{"compound": "YScPt", "space_group": "P4/nmm", "method": "rSCAN", "volume per atom [Å³/atom]": 23.2}
{"compound": "TaRuIrAl", "space_group": "Pmmm", "method": "LDA", "volume per atom [Å³/atom]": 14.4}
{"compound": "Cs2InBiI6", "space_group": "R-3", "method": "r2SCAN", "volume per atom [Å³/atom]": 49.4}
{"compound": "Ti4MoS5Se5", "space_group": "P3m1", "method": "r2SCAN+rVV10", "volume per atom [Å³/atom]": 20.3}
{"compound": "LaIrAl6", "space_group": "P4/mmm", "method": "PET-OMAD-S (machine-learned potential)", "volume per atom [Å³/atom]": 19.1}
{"compound": "CuAl", "space_group": "Pm-3m", "method": "HSE06", "volume per atom [Å³/atom]": 13.3, "experiment": "CuAl (C2/m): volume 14.03 Å³/atom (diffraction)"}
{"compound": "NbPt4", "space_group": "I4/m", "method": "HISS", "volume per atom [Å³/atom]": 15.3}
{"compound": "RhAg", "space_group": "Pm-3m", "method": "MS-PBEl", "volume per atom [Å³/atom]": 15.5}
{"compound": "NiBiIn4", "space_group": "P4/mmm", "method": "r2SCAN", "volume per atom [Å³/atom]": 25.4}
{"compound": "IrPt3Si8", "space_group": "Pm-3m", "method": "PBEsol", "volume per atom [Å³/atom]": 15.7}
{"compound": "K2Ag2ThS4", "space_group": "C2/m", "system": "+1.6% uniaxial strain along [100]", "method": "r2SCAN", "volume per atom [Å³/atom]": 25.5}
{"compound": "HgTe", "space_group": "F-43m", "method": "TM", "volume per atom [Å³/atom]": 34.8, "experiment": "volume 34.01 Å³/atom (diffraction)"}
{"compound": "Sc2HfC2", "space_group": "Immm", "method": "r2SCAN+SOC", "volume per atom [Å³/atom]": 15.3}
{"compound": "TaSi2C3", "space_group": "P63mc", "method": "LDA", "volume per atom [Å³/atom]": 11.3}
{"compound": "CuInSb", "space_group": "P3m1", "method": "PBEsol", "volume per atom [Å³/atom]": 21.9}
{"compound": "Mg2Zn3Al", "space_group": "R-3m", "system": "+1.6% biaxial strain in the (0001) plane", "method": "HSE06", "volume per atom [Å³/atom]": 17.4}
{"compound": "FeGeN2", "space_group": "P63/mmc", "method": "HSE06", "volume per atom [Å³/atom]": 10.3}
{"compound": "ordered Mg0.6Zn0.4O", "space_group": "C2/m", "method": "MACE-MPA-0 (machine-learned potential)", "volume per atom [Å³/atom]": 9.9}
{"compound": "Co2AlGe", "space_group": "P4/mmm", "method": "HSE12s", "remark": "doubtful", "volume per atom [Å³/atom]": 12.0}
{"compound": "InGa3As4", "space_group": "Pm", "method": "SG4", "volume per atom [Å³/atom]": 23.9}
{"compound": "SrCdO2", "space_group": "Pnma", "method": "r2SCAN", "volume per atom [Å³/atom]": 15.1}
{"compound": "Li2SnF6", "space_group": "P-31m", "method": "SG4", "volume per atom [Å³/atom]": 11.0}
{"compound": "VWSi2C4", "space_group": "P3m1", "method": "PBEsol", "volume per atom [Å³/atom]": 11.0}
{"compound": "Mg5Zn", "space_group": "R32", "method": "LDA", "volume per atom [Å³/atom]": 19.7}
{"compound": "Ag2CdGeTe2Se2", "space_group": "C2", "system": "-1.5% biaxial strain in the (100) plane", "method": "HSE06", "volume per atom [Å³/atom]": 29.1}
{"compound": "MgTi2O4 spinel", "space_group": "Fd-3m", "system": "+3% biaxial strain in the (110) plane", "method": "TM", "volume per atom [Å³/atom]": 11.2}
{"compound": "CsLaTl2I6", "space_group": "R3", "method": "MS1", "volume per atom [Å³/atom]": 53.9}
{"compound": "In2GaAlAs3P", "space_group": "Cm", "method": "rMS-RPBEl", "volume per atom [Å³/atom]": 25.4}
{"compound": "ScRhNiLi", "space_group": "F-43m", "method": "HSEsol", "volume per atom [Å³/atom]": 13.6}
{"compound": "BaSi2", "space_group": "P6/mmm", "system": "-1% uniaxial strain along [11-20]", "method": "HSE06", "volume per atom [Å³/atom]": 24.8, "experiment": "unstrained BaSi2 (P6/mmm): volume 26.87 Å³/atom (diffraction)"}
{"compound": "Hf2Nb2Ga", "space_group": "I4/mmm", "method": "HISS", "volume per atom [Å³/atom]": 19.0}
{"compound": "Cs2PtP2", "space_group": "Cmcm", "method": "r2SCAN", "volume per atom [Å³/atom]": 32.3}